Calculated properties

rock-salt PbTe [Fm-3m] by HSE06 → theoretical bandgap 1.06 eV [measured: band gap 0.29 eV (bulk)]
Hf2S3Se [Imm2] by HSE06@PBE → theoretical bandgap 1.06 eV
Ti2ZrSi2Ge [Cmmm], pressure: 10 GPa by PBE → theoretical bandgap 0.00 eV
Al2Ga3InSb6 [P3m1] by TPSS → theoretical bandgap 0.00 eV
HfSSe [P3m1], +1.5% [1-100] uniaxial strain by GW (G0W0@PBE) → theoretical bandgap 1.29 eV
wurtzite ZnTe, pressure: 2 GPa by HSE06 → theoretical bandgap 2.48 eV [measured: ZnTe (P63mc): band gap 2.3 eV (nanostructure, micro-photoluminescence of single nanowires at room temperature)]
LaBa2SbO6 [R-3], sheared by +1.5% between the [1-100] and [11-20] axes by r2SCAN → theoretical bandgap 4.80 eV
alpha-Si3N4, (0001) plane strained biaxially by -1.5% by PBE → theoretical bandgap 4.94 eV [measured: unstrained Si3N4 (P31c): optical gap 5.6 eV (powder, diffuse reflectance edge)]
AlIn3P4 [R3m] by PBEsol → theoretical bandgap 0.99 eV [measured: AlIn3P4 (alloy, P63mc): band gap 2.05 eV (nanostructure, 300 K, cathodoluminescence)]
Si6GeSn5 [P3m1], (0001) biaxial strain, ε_∥ = -3%, ε_⊥ = 0 by LDA → theoretical bandgap 0.00 eV
NbSb2 [C2/m], (010) plane strained biaxially by -2.4% by SCAN → theoretical bandgap 0.00 eV
ilmenite-type BiNaO3, sheared by +3.6% between the [11-20] and [1-100] axes by rSCAN → theoretical bandgap 1.56 eV [measured: unstrained BiNaO3 (R-3): band gap 2.6 eV]
MgSnO2 [P4mm] by PBE+D3(BJ) → theoretical bandgap 1.50 eV
C, nanosheet, biaxial strain ε_∥ = -3% by PBE → theoretical bandgap 0.00 eV
Zn3P2O8 [C2/c] by HSE06@PBE → theoretical bandgap 5.30 eV
NbTaK2O6 [P4/mmm], sheared by +5.4% between the [001] and [100] axes by PBEsol0 → theoretical bandgap 3.52 eV [measured: unstrained KTa0.5Nb0.5O3 (alloy): band gap 3.6 eV]